crystal & space group & system & method & remark & result & experiment \\
\hline
HfZr2Ni3Al3 & Amm2 & +4.5% biaxial strain in the (001) plane, other dimensions held & DFT (PBE) & - & mean distance to the nearest neighbour 2.634 Å; shortest distance from Hf to its first shell of neighbours 2.801 Å; longest distance from Hf to its first shell of neighbours 3.099 Å & - \\
CrMoN2 & No. 164 & under uniaxial strain of +2.25% in the [1-100] direction & r2SCAN meta-GGA & - & density of states within about 0.2 eV of the Fermi level 0.643 states/eV per atom; mean Fermi velocity 4.492 10⁵ m/s & - \\
CoNi3Si8 & No. 221 & ε_biax = +0.8% in the (110) plane & DFT (PBEsol) & - & volume 12.9 Å³ per atom & - \\
CuPt-ordered In2PAs & R3m & +3% biaxial strain in the (0001) plane & HSE03 & doubtful: the gap is so narrow that the bands may be crossed or inverted & calculated smallest direct gap 0.193 eV & - \\
Hf2Ti3Mo3N8 & No. 6 & - & PET-MAD-S 1.6 (machine-learned potential) & - & formation energy -1.35 eV per atom & - \\
ZrRu6Si6 & No. 191 & - & TPSS & doubtful: it includes the strain energy of another functional's geometry & formation energy -0.45 eV per atom & - \\
ZrOS & P213 & +2.25% biaxial strain in the (001) plane, other dimensions held & DFT (PBEsol) & doubtful & energy relative to the unstrained cell 14.08 meV/atom & - \\
Ti2PtPdSi4 & No. 6 & ε_biax = -3.6% in the (100) plane & TPSS & - & calculated band gap 0.00 eV & - \\
InScO3 & No. 12 & - & rSCAN & - & calculated smallest direct gap 3.610 eV & - \\
BaAlSn & No. 187 & keeping the BaAlGe lattice & DFT (PBEsol) & - & elastic constant C13 37.95 GPa; elastic constant C33 84.27 GPa; elastic constant C44 41.15 GPa; Poisson's ratio (Hill average) 0.270; longitudinal speed of sound in a polycrystal 4.700 km/s; transverse speed of sound in a polycrystal 2.639 km/s & - \\
K2TaNbO6 & P4/mmm & - & r2SCAN+D3(BJ)-ATM & - & volume 12.7 Å³ per atom & - \\
cubic SZO & - & - & r2SCAN meta-GGA & - & lattice constant a 4.151 Å; density 5.268 g/cm³; mean distance to the nearest neighbour 2.247 Å & a = 4.154 Å (cubic perovskite), density = 5.48 g/cm³ (cubic, theoretical density) \\
BaLiTeF & No. 129 & ε_biax = -0.8% in the (110) plane & r2SCAN meta-GGA & - & volume 24.5 Å³ per atom & - \\
GaGe & P63mc & - & PET-MAD-S 1.6 (machine-learned potential) & - & formation energy 0.18 eV per atom & - \\
KLiSnN2 & No. 115 & - & PET-OMat-S (machine-learned potential) & without LO-TO splitting & highest zone-center phonon frequency 524 cm⁻¹ & - \\
ZnSnO2 & No. 99 & - & HSE06 hybrid DFT & - & calculated band gap 2.23 eV & - \\
Fe3Au & Pm-3m & - & WC & - & bulk modulus 189 GPa & - \\
RbKCd2F6 & No. 225 & - & r2SCAN meta-GGA & doubtful & hole mass (harmonic mean over directions) 0.952 m_e & - \\
wurtzite boron phosphide & - & - & r2SCAN meta-GGA & - & formation energy -0.48 eV per atom & BP (F-43m): formation enthalpy = -115.5 kJ/mol (298 K, fluorine combustion calorimetry) \\
TiTaC2 & No. 166 & - & DFT (PBEsol) & - & lattice constant a 3.097 Å; lattice constant c 15.12 Å; density 10.03 g/cm³; mean distance to the nearest neighbour 2.181 Å; shortest distance from Ti to its first shell of neighbours 2.174 Å; longest distance from Ti to its first shell of neighbours 2.174 Å & - \\
Cu2GaAlO4 & No. 164 & -3% (0001) biaxial strain, out-of-plane dimension fixed & DFT (PBEsol) & doubtful & hole mass (harmonic mean over directions) 4.106 m_e & - \\
Hf3Ti5Si8 & Pmm2 & at 20 GPa & r2SCAN meta-GGA & - & volume 13.8 Å³ per atom & - \\
NbCrMo & No. 156 & - & MACE-MPA-0 (machine-learned potential) & - & shear modulus (Hill average) 62.27 GPa; Young's modulus (Hill average) 172.2 GPa; elastic constant C11 305.4 GPa; elastic constant C12 206.2 GPa; elastic constant C13 205.9 GPa; elastic constant C33 349.4 GPa & - \\
Ta4NiP & P4/mcc & - & DFT (PBE) & - & lattice constant a 6.156 Å; lattice constant c 4.958 Å & - \\